Within PBE+D3(BJ), SnVS3Se (space group #156) (at 6 gigapascals) is found to have an atomic volume of 18 Å³ per atom.
Within SevenNet-l3i5 (machine-learned potential), Mg2Zn3O5 (space group #160) is found to have an atomic volume of 12 Å³ per atom.
Within LAK, CsCu2I3 (space group #63) is found to have a calculated minimum direct energy gap of 2.862 eV.
KCdSb (space group #129) was studied in DFT (PBEsol), where its atomic volume equals 31 Å³ per atom.
An atomically thin sheet of In5GaSe6 (biaxial in-plane strain ε = +3%) was studied in PET-OMat-S+D3(BJ) (machine-learned potential), where its strain energy per atom equals 12.59 meV per atom and its average in-plane stress (tensile positive) equals 1.842 N/m.
Within DFT (PBE), Fe4Pd2PtNi (space group #12) is found to have a ρ of 10.80 g cm⁻³, a mean NN distance of 2.619 Å, a lattice parameter a of 9.196 Å, a b of 5.316 Å, a c of 4.597 Å and an interaxial angle β in the conventional cell of 109.2 °.
hexagonal close-packed nickel was studied in revPBE, where its average DOS within approximately ±0.2 eV of the Fermi level equals 2.117 states/eV per atom, its average electron speed at the Fermi level equals 2.022 10⁵ m/s, its degree of spin polarisation around EF equals -83.94 % and its largest atomic spin magnetic moment equals 0.627 μB. Experimentally, Ni (Fm-3m) has an ordered moment of 0.6 μB (for Ni, reduced to saturation at 0 K).
Within DFT (r2SCAN), FeO (space group Fm-3m) (started as R-3m) is found to have a calculated band gap of 0.0 eV.
GaBNP (space group #187) was studied in PBE+D3, where its atomic volume equals 16 Å³ per atom.
Within DFT (PBEsol), rutile MoO2 (space group P42/mnm) (+3.6% uniaxial strain along [001]) (remark: doubtful) is found to have an average DOS within approximately ±0.2 eV of the Fermi level of 0.292 states/eV per atom and a degree of spin polarisation around EF of 57.24 %.
CaMg4Sc (space group #216) was studied in MACE-MPA-0 (machine-learned potential), where its atomic volume equals 26 Å³ per atom.
Within DFT (r2SCAN), Sr3Hf2SnO9 (space group #123) (at 5 gigapascals) is found to have an atomic volume of 13 Å³ per atom.
MgCdZnSe3 (space group #156) was studied in PET-OMAD-S (machine-learned potential) (remark: without LO-TO splitting), where its highest phonon wavenumber at q = 0 (without LO–TO splitting) equals 294 cm^-1.
Within DFT (PBE), an atomically thin sheet of WMoTe4 (+1.5% uniaxial strain along the shortest lattice vector) is found to have a hole effective mass (harmonic mean over directions) of 0.523 m_0, a strain energy per atom of 1.870 meV per atom and a uniaxial stress as force per unit width (positive for tension) of 1.156 N/m.
HoCrC2 (space group #63) was studied in DFT (PBE), where its lattice parameter a equals 3.334 Å, its b equals 5.808 Å and its c equals 9.599 Å.
Within DFT (PBEsol), wurtzite CdTe (space group P63mc) is found to have a bulk modulus B0 of 43 GPa. Experiment gives CdTe (F-43m) a bulk modulus of 42.4 GPa.
Li3V3S5Se (space group #8) (biaxially strained by -0.75% in the (001) plane) was studied in PET-OMAD-S (machine-learned potential), where its atomic volume equals 14 Å³ per atom.
rock-salt titanium nitride (space group #225) was studied in DFT (PBE), where its atomic volume equals 10 Å³ per atom. When it is measured, the volume is 9.49 Å³/atom (diffraction).
Within PET-MAD-S 1.6 (machine-learned potential), B2NP (space group #160) (uniaxial [0001] strain of +2.4%, laterally clamped) is found to have a lowest zone-centre optic mode frequency (negative when imaginary) of 313.4 cm^-1.
zinc silicon nitride (ZnSiN2) (space group #187) was studied in revTPSS, where its average DOS within approximately ±0.2 eV of the Fermi level equals 0.261 states/eV per atom and its average electron speed at the Fermi level equals 5.253 10⁵ m/s.
Cd3Hg5S8 (space group #156) was studied in DFT (PBEsol), where its calculated band gap equals 0.0 eV.
TaV3O8 (space group #65) (biaxially strained by +1.6% in the (100) plane) was studied in DFT (PBEsol), where its maximum first-shell Ta–neighbour separation r_max equals 2.001 Å and its out-of-plane strain normal to (100) equals -0.583 %.
Within PET-OMat-S (machine-learned potential), Ge4Si5C5 (space group Cm) (remark: without LO-TO splitting) is found to have a highest phonon wavenumber at q = 0 (without LO–TO splitting) of 828 cm^-1.
Within MACE-MPA-0 (machine-learned potential), Si6Ge5Sn (space group #156) (remark: without LO-TO splitting) is found to have a highest phonon wavenumber at q = 0 (without LO–TO splitting) of 410 cm^-1.